1. CaAl2P2 [R-3m, #166]: N12-SX calculated smallest direct gap 2.308 eV, hole mass (harmonic mean over directions) 0.242 m_e
2. C2H3AuClN [P21/m]: r²SCAN+D3(BJ) volume 13.7 Å³ per atom
3. KAgO2 [C2/c, #15], +1% biaxial strain parallel to (001): r2SCAN meta-GGA lattice constant a 6.820 Å, lattice constant b 8.598 Å, lattice constant c 5.792 Å, density 3.717 g/cm³, mean distance to the nearest neighbour 2.174 Å, shortest distance from K to its first shell of neighbours 2.691 Å
4. GeSi10C [P3m1]: GFN1-xTB (tight binding) (remark: without LO-TO splitting) top optical phonon 642 cm⁻¹
5. RbIF6 [R-3m]: optB88-vdW volume 17.3 Å³ per atom
6. Sr3BrCl5 [Amm2, #38]: optB88-vdW mean electron mass 0.50 electron masses
7. SnGeSi8 [R3m]: PET-MAD-S 1.6 (machine-learned potential) shear modulus (Hill average) 47.30 GPa, Young's modulus (Hill average) 118.2 GPa, elastic constant C11 146.7 GPa, elastic constant C12 47.15 GPa, elastic constant C13 38.75 GPa, elastic constant C33 164.2 GPa
8. K2NaBi [F-43m, #216]: MACE-MPA-0 (machine-learned potential) volume 35.8 Å³ per atom
9. MgRh2PtB [P4/mmm, #123]: HSE06 hybrid DFT density of states within about 0.2 eV of the Fermi level 0.579 states/eV per atom
10. CdBeZn2S4 [P3m1], +6.75% shear strain between [1-100] and [0001]: HSE06+BSE refractive index at 589 nm with excitons 2.560
11. Au3Ni [P63/mmc]: r2SCAN meta-GGA resistivity from phonons at 300 K (in the basal plane) 5.478 μΩ cm, resistivity from phonons at 300 K (along c) 6.276 μΩ cm, electron-phonon coupling constant λ 0.153, electrons' mean free path at 300 K 18.39 nm
12. Y2TiNiCu2Al3 [Amm2]: r²SCAN+rVV10 density of states within about 0.2 eV of the Fermi level 0.824 states/eV per atom
13. AgBiSnS4 [Imma]: PET-OMAD-S (machine-learned potential) shear modulus (Hill average) 18.52 GPa, Young's modulus (Hill average) 50.48 GPa, Poisson's ratio (Hill average) 0.363, longitudinal speed of sound in a polycrystal 3.916 km/s, transverse speed of sound in a polycrystal 1.817 km/s, elastic Debye temperature 211.7 K
14. Fe4Ag5 [I4/mmm, #139], lattice parameters set to Fe4Pt5 values: MACE-MPA-0 (machine-learned potential) (remark: without LO-TO splitting) top optical phonon 202 cm⁻¹
15. Ti2V2CN [Imm2, #44]: r2SCAN meta-GGA calculated band gap 0.00 eV
16. ZnTiO3 [Pnma, #62], lattice parameters set to ZnZrO3 values: HSE06 hybrid DFT (remark: doubtful: a control may not isolate what it is meant to, or may not be quite as described) calculated smallest direct gap 3.636 eV [expt.: unstrained ZnTiO3 (R-3): band gap 3.1 eV]
17. BeZnSeTe [P3m1], at 1.5 GPa: HSE06 hybrid DFT calculated smallest direct gap 2.376 eV
18. Ba3SrTa2S9 [P-3m1]: HSE06 hybrid DFT calculated smallest direct gap 1.473 eV, hole mass (harmonic mean over directions) 0.753 m_e
19. KF2 [I4/mmm, #139]: r2SCAN meta-GGA lattice constant a 3.638 Å, lattice constant c 7.372 Å, density 2.624 g/cm³, mean distance to the nearest neighbour 2.209 Å, mean distance from K to its 10 nearest neighbours 2.743 Å
20. ordered Si0.5Ge0.125Sn0.375 [Amm2, #38]: DFT-LDA shear modulus (Hill average) 43.22 GPa, Young's modulus (Hill average) 107.2 GPa, Poisson's ratio (Hill average) 0.240, Vickers hardness (empirical estimate) 6.527 GPa, longitudinal speed of sound in a polycrystal 5.237 km/s, transverse speed of sound in a polycrystal 3.064 km/s
21. Er2SbSe [R-3m]: DFT (PBEsol) density 8.359 g/cm³, mean distance to the nearest neighbour 2.966 Å, lattice constant a 4.221 Å, lattice constant c 20.68 Å, mean distance from the Er site to its 6 nearest neighbours 2.985 Å
22. ordered Sc0.2Al0.8N [I4/m, #87]: TASK calculated band gap 3.19 eV [expt.: Sc0.2Al0.8N (wurtzite, P63mc): band gap 5.4 eV (film, optical absorption)]
23. ordered Sn0.125Si0.875 [Pmm2, #25], under 0.5 GPa pressure: HSE12 calculated band gap 1.03 eV
24. TiHg [Pmma, #51]: HSE06 hybrid DFT volume 18.6 Å³ per atom [expt.: TiHg (P4/mmm): volume 18.29 Å³/atom (diffraction)]
25. Mg3Au4Sn [Im-3m, #229]: HSE06 hybrid DFT calculated band gap 0.00 eV
26. AlGaTe3 [Cc], +1% biaxial strain in the (100) plane: r2SCAN meta-GGA lowest optical phonon at the zone centre (negative if imaginary) 36.75 cm⁻¹
27. Cs4CuBr3 [Cmmm]: BLYP+SOC mean electron mass 0.64 electron masses
28. NbRh3Al2 [P4/mmm, #123], lattice parameters set to NbRh3Ga2 values: DFT (PBEsol) lowest optical phonon at the zone centre (negative if imaginary) 111.6 cm⁻¹
29. ordered KNa0.5Li0.5Se [P-4m2, #115]: WC volume 26.5 Å³ per atom
30. hexagonal Ga2S3 [P61], +2% biaxial strain in the (0001) plane: DFT (PBEsol) (remark: without LO-TO splitting) top optical phonon 391 cm⁻¹ [expt.: unstrained Ga2S3 (Cc): highest zone-centre phonon 411 cm⁻¹ (powder, infrared spectroscopy)]
31. MnCoNiCd [F-43m, #216]: SCAN density of states within about 0.2 eV of the Fermi level 0.690 states/eV per atom, mean Fermi velocity 4.265 10⁵ m/s, spin polarisation near the Fermi level -46.20 %, largest spin moment on one atom 3.756 μB
32. PbCd4Se5 [I-4, #82]: HLE17 mean electron mass 0.77 electron masses